Calculated properties

TaN [P63/mmc]; HISS+SOC; electronic DOS in a window of about ±0.4 eV centered on the Fermi energy 0.174 states/eV per atom
GeSe2 (germanium diselenide) [I-42d], +3% biaxial strain in the (110) plane; DFT-PBEsol; theoretical direct band gap 1.616 eV [experiment: unstrained GeSe2 (P21/c): band gap = 2.74 eV (at an unstated temperature)]
ordered Mo0.375W0.625 [Cmmm]; HISS; electronic DOS in a window of about ±0.2 eV centered on the Fermi energy 0.334 states/eV per atom
NiAs-type AlAs [P63/mmc], -1% uniaxial strain along [0001]; hybrid DFT (HSE06); electronic DOS in a window of about ±0.2 eV centered on the Fermi energy 0.130 states/eV per atom; strain energy 0.630 meV/atom; axial stress under uniaxial loading (tensile positive) -1.265 GPa
NiCu3Al4 [P4/mmm]; MACE-MPA-0 (machine-learned potential) (remark: doubtful: it relaxed to a cell whose proportions differ from the given one's by over 8%; without LO-TO splitting); maximum zone-center phonon frequency (no LO-TO splitting) 305 cm-1
Cd2AlIn3O8 [R-3m]; hybrid DFT (HSE06) (remark: doubtful); directional harmonic mean hole mass ⟨1/mh*⟩⁻¹ 1.409 mₑ
Ag2HgSnSTe3 [Cm]; PET-OMat-S (machine-learned potential); volume per atom 32.3 A^3/atom
K2Ca2SbBi [P4mm]; HISS+SOC; theoretical band-gap energy 1.60 eV